SnGeSSe3, 2D sheet | DFT (PBEsol) | calculated smallest valence-to-conduction band gap at the same k-point 0.480 eV
In5Ga3N8 [Cmm2] | HSE06@PBE | calculated smallest valence-to-conduction band gap at the same k-point 1.075 eV
In2AlP2Sb [Imm2] | PBE+D3 | calculated smallest valence-to-conduction band gap at the same k-point 0.266 eV
silicon(IV) oxide [I4/mmm], ε_biax = +0.5% in the (001) plane | HSE06@PBE | calculated smallest valence-to-conduction band gap at the same k-point 7.181 eV; vs lab value: unstrained SiO2 (P42/mnm): optical gap = 8.75 eV (single crystal, 290 K, optical absorption threshold)
CdI2-type hafnium(IV) sulfide | GW (G₀W₀@LDA) | calculated smallest valence-to-conduction band gap at the same k-point 2.830 eV
rutile SnO2 [P42/mnm] | DFT (PBE) | calculated smallest valence-to-conduction band gap at the same k-point 0.632 eV; vs lab value: band gap = 3.5 eV (approximate)
Zr2GeSiO8 [P3] | HSE06@PBE | calculated smallest valence-to-conduction band gap at the same k-point 6.300 eV
zirconium titanate [Cm], ε_biax = +1.2% in the (010) plane | AM05 | calculated smallest valence-to-conduction band gap at the same k-point 3.018 eV; vs lab value: unstrained ZrTiO4 (alloy, Pbcn): band gap = 3.65 eV (diffuse reflectance at room temperature)